{"compound": "Sc3CoPb3Ge2", "space_group": "P-62m", "method": "r2SCAN", "density [g/cm³]": 8.303, "mean distance to the nearest neighbour [Å]": 2.842, "lattice constant a [Å]": 7.476, "lattice constant c [Å]": 3.969, "mean distance from the Pb site to its 12 nearest neighbours [Å]": 3.111}
{"compound": "TaV5O12", "space_group": "C2/m", "method": "r2SCAN", "density [g/cm³]": 5.681, "mean distance to the nearest neighbour [Å]": 1.909, "lattice constant a [Å]": 8.684, "lattice constant b [Å]": 6.510, "lattice constant c [Å]": 7.106, "β of the conventional cell [°]": 114.0}
{"compound": "C6H14Fe2N4O4Te2", "space_group": "P-1", "method": "HSE06+D3", "density [g/cm³]": 2.488, "mean distance to the nearest neighbour [Å]": 1.210, "lattice constant a [Å]": 5.428, "lattice constant b [Å]": 7.570, "lattice constant c [Å]": 9.558, "mean distance from the Te site to its first shell of neighbours [Å]": 2.149}
{"compound": "Hg3Pb2S2Te3", "space_group": "Cm", "method": "r2SCAN", "density [g/cm³]": 7.248, "mean distance to the nearest neighbour [Å]": 2.712, "lattice constant a [Å]": 22.33, "lattice constant b [Å]": 4.421, "lattice constant c [Å]": 6.808, "β of the conventional cell [°]": 93.97}
{"compound": "Ba2Ca2AsBiS", "space_group": "I4mm", "method": "HSE06", "density [g/cm³]": 4.634, "mean distance to the nearest neighbour [Å]": 2.989, "lattice constant a [Å]": 5.207, "lattice constant c [Å]": 17.73, "mean distance from the As site to its 9 nearest neighbours [Å]": 3.555}
{"compound": "NdRh6Ge4", "space_group": "P-6m2", "observed": "a = 7.144 Å (single crystal, single-crystal X-ray diffraction)", "method": "r2SCAN", "density [g/cm³]": 10.18, "mean distance to the nearest neighbour [Å]": 2.537, "lattice constant a [Å]": 7.164, "lattice constant c [Å]": 3.864, "mean distance from the Nd site to its 12 nearest neighbours [Å]": 3.141}
{"compound": "Ca3Cu2Cd2P4", "space_group": "P-3m1", "method": "PBEsol", "density [g/cm³]": 4.611, "mean distance to the nearest neighbour [Å]": 2.590, "lattice constant a [Å]": 4.105, "lattice constant c [Å]": 14.71, "mean distance from the Cd site to its 4 nearest neighbours [Å]": 2.608}
{"compound": "WAg7", "space_group": "I4/mmm", "method": "PBEsol", "density [g/cm³]": 11.83, "mean distance to the nearest neighbour [Å]": 2.805, "lattice constant a [Å]": 4.182, "lattice constant c [Å]": 15.08, "mean distance from the Ag site to its 12 nearest neighbours [Å]": 2.864}
{"compound": "post-perovskite gallium oxide", "observed": "Ga2O3 (hexagonal): density = 6440 kg/m³", "method": "r2SCAN", "density [g/cm³]": 6.715, "mean distance to the nearest neighbour [Å]": 1.956, "lattice constant a [Å]": 2.782, "lattice constant b [Å]": 9.265, "lattice constant c [Å]": 7.193, "shortest distance from Ga to another atom [Å]": 1.947}
{"compound": "CsPbInBr5Cl", "space_group": "P1", "system": "at 3 GPa", "method": "PBEsol", "remark": "doubtful", "density [g/cm³]": 5.730, "shortest distance from In to its first shell of neighbours [Å]": 2.534, "longest distance from In to its first shell of neighbours [Å]": 2.685, "change in volume [%]": -28.85}
{"compound": "Cd2SSe", "space_group": "Pmmn", "method": "HSE06", "density [g/cm³]": 6.439, "mean distance to the nearest neighbour [Å]": 2.744}
{"compound": "cubic CsPbCl3", "space_group": "Pm-3m", "system": "+3% uniaxial strain along [110]", "observed": "unstrained CsPbCl3 (cubic perovskite, Pm-3m): density = 4.168 g/cm³ (323 K, X-ray density)", "method": "r2SCAN", "density [g/cm³]": 4.030, "mean distance to the nearest neighbour [Å]": 3.059, "shortest distance from Cl to its first shell of neighbours [Å]": 2.833, "longest distance from Cl to its first shell of neighbours [Å]": 2.851, "mean transverse strain [%]": -1.109}
{"compound": "Au2AgSn", "space_group": "R3m", "method": "r2SCAN", "density [g/cm³]": 12.06, "mean distance to the nearest neighbour [Å]": 2.795, "lattice constant a [Å]": 4.579, "lattice constant c [Å]": 14.11, "mean distance from the Ag site to its 7 nearest neighbours [Å]": 2.813}
{"compound": "Co3AlCu2", "space_group": "Amm2", "method": "PBEsol", "density [g/cm³]": 8.219, "mean distance to the nearest neighbour [Å]": 2.441, "lattice constant a [Å]": 3.579, "lattice constant b [Å]": 3.534, "lattice constant c [Å]": 10.57, "mean distance from the Al site to its 12 nearest neighbours [Å]": 2.535}
{"compound": "cerium disilicide", "space_group": "I41/amd", "observed": "density = 5.45 g/cm³, a = 4.175 Å (ThSi2 type, X-ray diffraction)", "method": "PBEsol", "density [g/cm³]": 5.662, "mean distance to the nearest neighbour [Å]": 2.590, "lattice constant a [Å]": 4.047, "lattice constant c [Å]": 14.06, "mean distance from the Ce site to its 12 nearest neighbours [Å]": 3.094}
{"compound": "C18H15ClF3NO", "space_group": "P1", "method": "r2SCAN+D3(BJ)", "density [g/cm³]": 1.504, "mean distance to the nearest neighbour [Å]": 1.156, "lattice constant a [Å]": 4.942, "lattice constant b [Å]": 8.116, "lattice constant c [Å]": 10.20, "mean distance from the Cl site to its first shell of neighbours [Å]": 1.741}